First-principles data

formula; space group; case; functional; remark; result; experiment
cubic Cs2GeF6 (caesium hexafluorogermanate); Fm-3m; -; r2SCAN; -; "density ρ 4.181 g/cc; mean distance to the closest neighbouring atom 2.121 Å; a-axis length 8.957 Å; mean distance d_avg of the 6 nearest atoms from the Ge site 1.814 Å"; density 4.1 g/cm³ (298 K), a = 9.01 Å (K2PtCl6 type (J1_1))
Sc2GaN3; Immm; on the lattice of Sc2InN3; PBEsol; -; calculated bandgap energy 0.79 eV; -
LiCdP; F-43m; on the lattice of LiZnP; PET-OMat-S+D3(BJ) (machine-learned potential); without LO-TO splitting; top zone-centre optical mode 421 cm^-1; -
tetragonal Cu2CoAl; P4mm; -; MACE-MPA-0 (machine-learned potential); without LO-TO splitting; top zone-centre optical mode 290 cm^-1; -
cubic K2Te (dipotassium telluride); Fm-3m; +1% uniaxial deformation along [001]; PET-OMat-S+D3(BJ) (machine-learned potential); -; "strain energy Es 0.284 meV per atom; σ_uniaxial (tensile > 0) 0.204 GPa"; -
zinc-blende beryllium monosulfide; -; -; PET-MAD-S 1.6 (machine-learned potential); -; "average lattice thermal conductivity at 300 K 161.6 W/m-K; average κL at 300 K (isotopically pure) 175.3 W/m-K"; -
cubic Li4Cl3F; Pm-3m; -; PBEsol; -; CBM effective mass 0.50 m0; -
Ba3PbF8; Pm-3m; -; PET-OMAD-S (machine-learned potential); -; "transverse elastic wave velocity in the polycrystal 1.820 km s⁻¹; Debye temperature from elastic constants 229.0 K"; -
Cu (copper); -; -; PBEsol; -; bulk modulus 172 GPa; bulk modulus 137 GPa
calcite-type cadmium(II) carbonate; -; +1.5% uniaxial deformation along [0001]; PBEsol; without LO-TO splitting; top zone-centre optical mode 1386 cm^-1; unstrained CdCO3 (R-3c): highest zone-centre phonon 1393 cm⁻¹ (powder, Raman at ambient conditions)
trigonal MgGeN2 (magnesium germanium nitride); P3m1; -; LDA; -; formation enthalpy -0.78 eV atom⁻¹; -
TaVGe; P3m1; -; r2SCAN; -; ρλ figure of merit for c-axis transport 18.49 10⁻¹⁶ Ω m²; -
Ge (germanium); -; at 1 GPa; LDA; -; cell volume per atom 22.5 Å³ per atom; Ge (Fd-3m) at ambient pressure: volume 22.64 Å³/atom (298 K, diffraction)
GaAlN2; R-3m; +0.8% uniaxial strain along [0001]; PBEsol; -; "VRH shear modulus G 175.5 GPa; VRH Young's modulus 424.1 GPa; C11 542.3 GPa; C12 120.8 GPa; C13 67.93 GPa"; -
hexagonal Ga2La; P6/mmm; -; SCAN; doubtful: it includes the strain energy of another functional's geometry; formation enthalpy -0.84 eV atom⁻¹; formation enthalpy -208 kJ/mol (give or take 0.025, by direct synthesis calorimetry)
trigonal Li2MgO2; P-3m1; -; MACE-MPA-0+D3(BJ) (machine-learned potential); -; "VRH shear modulus G 83.97 GPa; VRH Young's modulus 202.9 GPa; C11 236.7 GPa; C12 73.66 GPa; C13 58.82 GPa; C33 194.0 GPa"; -
NiAs-type SnCu; P63/mmc; -2.4% biaxial strain in the (0001) plane; r2SCAN; -; "mean density of states in a window of roughly ±0.2 eV centred on EF 0.300 states/eV per atom; average Fermi velocity 11.53 10⁵ m/s; direction-averaged ωp 8.335 eV; basal-plane Drude plasma energy ħω_p 8.683 eV; Drude ħω_p (c-axis component) 7.592 eV; directionally averaged resistivity–mean free path product 9.050 10⁻¹⁶ Ω m²"; -
rhombohedral ZnMgO2; R3m; (0001) plane strained biaxially by +1.5%, remaining dimensions unchanged; rigid-ion Morse (force field); -; "strain energy Es 5.031 meV per atom; avg. in-plane stress (+ = tension) 4.371 GPa"; -
tetragonal Cd2STe; P-4m2; +0.75% biaxial strain parallel to (001); PBEsol; -; "transverse elastic wave velocity in the polycrystal 1.660 km s⁻¹; Debye temperature from elastic constants 180.3 K"; -
tetragonal CuAgRuTi; I-4m2; -; PBEsol; -; "density ρ 9.532 g/cc; mean distance to the closest neighbouring atom 2.548 Å; a-axis length 3.603 Å; cell parameter along the c axis 8.598 Å; mean distance d_avg of the 12 nearest atoms from the Cu site 2.719 Å"; -
tetragonal NiLiBC; P4/nmm; -; r2SCAN; -; formation enthalpy 0.47 eV atom⁻¹; -
hexagonal Co6NbTa; P-6m2; -; PBE; -; mean density of states in a window of roughly ±0.2 eV centred on EF 0.998 states/eV per atom; -
trigonal GaSrSiH; P3m1; -; PBEsol; -; cell volume per atom 18.1 Å³ per atom; volume 19.00 Å³/atom (diffraction)
hexagonal Ga2Y; P6/mmm; -; PBE; -; "mean density of states in a window of roughly ±0.2 eV centred on EF 0.394 states/eV per atom; average Fermi velocity 6.525 10⁵ m/s"; -
rock-salt ZrN; Fm-3m; at 10 GPa; PBEsol; -; "a-axis length 4.500 Å; density ρ 7.669 g/cc; mean distance to the closest neighbouring atom 2.250 Å; smallest first-neighbour distance of zirconium 2.250 Å; largest Zr–ligand distance in the first coordination shell 2.250 Å; dilatation ΔV/V -3.391 %"; "ZrN (fcc, Fm-3m) at ambient pressure: density 7.09 g/cm³; ZrN (rock salt, Fm-3m) at ambient pressure: a = 4.61 Å"
NbAl; I41/amd; -; PBE; doubtful: it includes the strain energy of another functional's geometry; formation enthalpy -0.25 eV atom⁻¹; -
fluorite-type lutetium dihydride; -; +2.25% biaxial strain parallel to (001); r2SCAN; -; "bulk resistivity × MFP, basal plane 13.91 10⁻¹⁶ Ω m²; ρλ figure of merit for c-axis transport 14.68 10⁻¹⁶ Ω m²; strain energy Es 5.598 meV per atom; avg. in-plane stress (+ = tension) 3.703 GPa"; -
α-titanium; -; -; vdW-DF2; -; cell volume per atom 18.1 Å³ per atom; volume 17.64 Å³/atom (diffraction)
CuPt-ordered AlGaAs2; -; -; r2SCAN; -; cell volume per atom 22.8 Å³ per atom; -
rhombohedral AlInN2; R-3m; -; PBEsol; without LO-TO splitting; top zone-centre optical mode 607 cm^-1; -
hexagonal RuAl (ruthenium monoaluminide); P-6m2; constrained to the RuCu lattice; PBEsol; -; "bulk resistivity × MFP, basal plane 7.351 10⁻¹⁶ Ω m²; ρλ figure of merit for c-axis transport 3.992 10⁻¹⁶ Ω m²"; -
tetragonal CuW; P4/nmm; -; LDA; -; formation enthalpy 0.36 eV atom⁻¹; -